First-principles data

compound  space group  case  theory  V/N [Å^3/atom]  experiment
copper chromium diselenide  R3m  -  HSE12  19.3  volume = 18.89 Å³/atom (diffraction)
Ga1 Rh1 Sr1  P4/nmm  -  optB86b-vdW  23.4  -
L12 PtCo$_3$  -  -  PBEsol  11.7  -
Ag4 Bi1 Sn1  P4/mmm  -  PET-OMat-S (machine-learned potential)  21.5  -
Mo1 O8 V2  Cmm2  -2.25% uniaxial strain along [010]  PBEsol  13.0  unstrained Mo1 O8 V2 (Cmm2): volume = 13.18 Å³/atom (diffraction)
CdZn3Se3Te  P3m1  -0.75% uniaxial strain along [11-20]  SevenNet-0 (machine-learned potential)  26.4  -
In5 N4 P1  R3m  -  r²SCAN+D4  17.2  -
zincblende magnesium telluride  -  +1.6% uniaxial strain along [001]  PBEsol  33.5  unstrained MgTe (P63mc): volume = 33.00 Å³/atom (diffraction)
CaLa2PtAl3Ge2  Amm2  -  AM05  21.2  -
Fe1 Sb1 V1  F-43m  +1% uniaxial strain along [001]  r2SCAN  15.9  -
As1 Co2 Sb1 Te2  P2$_1$  -  HSE06  18.9  -
K4 O6 S1 Se1  P3m1  -  r²SCAN+D3(BJ)  18.0  -
Ga3AlN2P2  Cmm2  -  PBEsol  15.2  -
Ag1 Se3 Sr1 Y1  Cmcm  -  r²SCAN+SOC  25.8  -
HfSe2Br2  C2/m  -  HSE06+D3  27.9  -
Nb3N  P-6m2  -  HSE06  14.7  -
Al2 In1 N1 P2  I-4m2  -1.5% uniaxial strain along [001]  MACE-MPA-0 (machine-learned potential)  18.0  -
Au1 Cd1 Cu1 Si1 Te4  I-4  -  N12  28.9  -
C1 Ge4 Sn1  I-4m2  at 1 GPa  PET-OMat-S (machine-learned potential)  20.9  -
BaN2  C2/c  -  HSE06  18.5  volume = 18.39 Å³/atom (295 K, diffraction)
cesium silver bismuth chloride double perovskite  Fm-3m  -  PBEsol  30.4  volume = 31.43 Å³/atom (293 K, diffraction)
Ga1 In1 N4 Sc2  P2/m  -  PET-OMAD-S+D3(BJ) (machine-learned potential)  10.9  -
Ge5 Pb1 Si2  Pmm2  -  GFN1-xTB (tight binding)  25.6  -
HP3-silicon disulfide  -  -  PBEsol  21.7  volume = 21.34 Å³/atom (diffraction)